Computed values

At the hybrid DFT (HSE06) level, LiMg₃Pt₂As in Cmme shows a computed electronic band gap of 0.00 eV. According to hybrid DFT (HSE06), YSb₃Se₆ in R3m has a computed electronic band gap of 0.72 eV. At the hybrid DFT (HSE06) level, LaOS in Cmce shows a computed electronic band gap of 2.50 eV. Experimentally, it has an optical gap of 2.56 eV (the onset of absorption within the sulphur pairs, at an unstated temperature, by diffuse reflectance, on a powder). At the DFT-PBEsol level, Hf₃GeN in Cmcm shows a computed electronic band gap of 0.00 eV. According to DFT-PBE, HfZrCl8 in P2 has a computed electronic band gap of 3.75 eV. According to DFT (r2SCAN), U₃Sb₂N₃ in P4/nmm has a computed electronic band gap of 0.00 eV. According to r²SCANh, Rb₂RhInH₆ in Fm-3m has a computed electronic band gap of 1.54 eV. At the hybrid DFT (HSE06) level, Ba₂PbI₆ in P-62m shows a computed electronic band gap of 3.07 eV. At the hybrid DFT (HSE06) level, CuGaI₄ in P-42c shows a computed electronic band gap of 2.73 eV. At the hybrid DFT (HSE06) level, SrDy₂O₄ in Pnma (remark: 4f levels left out) shows a computed electronic band gap of 5.25 eV. At the r²SCAN+rVV10 level, CaTa2F12 in P2/m shows a computed electronic band gap of 6.34 eV. According to hybrid DFT (HSE06), LuOF in P4/nmm has a computed electronic band gap of 6.20 eV.